Calculated properties

UMnSr2O6 (Fm-3m) | r²SCAN+U | theoretical least direct gap 0.82 eV
Ba2PI (R-3m) | HSEsol | theoretical least direct gap 1.83 eV | theoretical band gap with spin-orbit coupling 1.79 eV | density 4.58 g/cm³ | energy above competing phases -82 meV/atom [observed: density = 4.48 g/cm³ (anti-α-NaFeO2 type)]
Cr5Ba6SiO16 (R3) | r²SCAN | theoretical least direct gap 1.09 eV
Li7N2Cl (P-3m1) | r²SCANh | theoretical least direct gap 2.78 eV | density 1.75 g/cm³ | energy above competing phases 102 meV/atom
AlNaH2 (C2/m) | r²SCAN | theoretical least direct gap 1.46 eV
ZrOSe (P4/nmm) | HSE | theoretical least direct gap 1.33 eV
CdTlI3 (R3c) | HSE | theoretical least direct gap 2.01 eV
LuLiO2 (R-3m) | GGA-PBE | theoretical least direct gap 2.92 eV
ordered Mg0.5Zn0.5Mn2As2 (I-42m) | HSE | theoretical least direct gap 1.61 eV
La2SeF4 (R-3m) | HSE | theoretical least direct gap 4.30 eV
FeCuF6 (R-3) | r²SCAN | theoretical least direct gap 1.20 eV
NaBF4 (P3121) | r²SCAN | theoretical least direct gap 9.08 eV
Zn2PdO3 (P2/m) | GGA-PBE | theoretical least direct gap 0.66 eV
Fe3Co2Cs3O10 (P21212) | r²SCAN+U | theoretical least direct gap 1.50 eV
LiBO2 (C2/c) | HSE | theoretical least direct gap 8.02 eV [observed: LiBO2 (P21/c): optical gap = 7.56 eV (vacuum-UV transmission cutoff)]
VNiF6 (R-3) | r²SCAN+U | theoretical least direct gap 1.43 eV
ordered Rb1.5K1.5FeF6 (Ia-3d) | r²SCAN+U | theoretical least direct gap 4.87 eV
La2SeI4 (C2/m) | HSE | theoretical least direct gap 2.14 eV
PaAgS3 (Cmcm) | HSE | theoretical least direct gap 1.06 eV
MgZr2Br6 (P-3m1) | HSE | theoretical least direct gap 1.83 eV
HoCsF4 (C2/m) | r²SCAN (remark: 4f levels left out) | theoretical least direct gap 6.95 eV
LuTlRb2F6 (P-1) | HSE | theoretical least direct gap 5.97 eV | density 5.26 g/cm³
Ti3Al2K2O10 (C2/m) | HSE | theoretical least direct gap 3.48 eV
Bi2MnTe4 (R-3m) | r²SCAN | theoretical least direct gap 1.20 eV [observed: band gap = 0.17 eV (single crystal, 30 K, infrared interband onset)]
Y6OsI10 (P-1) | HSE | theoretical least direct gap 0.74 eV
B2 BaTe | HSEsol | theoretical least direct gap 1.60 eV | density 6.05 g/cm³ | energy above competing phases 141 meV/atom [observed: BaTe (Fm-3m): density = 5.13 g/cm³ (298 K)]
CuLiP2O6 (C2/c) | HSE | theoretical least direct gap 4.40 eV | density 3.03 g/cm³ | energy above competing phases 46 meV/atom
HfPbO3 (R3m) | HSE | theoretical least direct gap 4.10 eV [observed: HfPbO3 (perovskite, Pbam): band gap = 3.4 eV (optical measurement)]
Hf2N2Se (P-3m1) | HSE | theoretical least direct gap 2.83 eV
Tl2BiInS4 (C2/c) | HSE | theoretical least direct gap 1.83 eV
KOCN (Ima2) | GGA-PBE | theoretical least direct gap 4.74 eV
scheelite-type KTcO4 (I41/a) | HSE | theoretical least direct gap 4.77 eV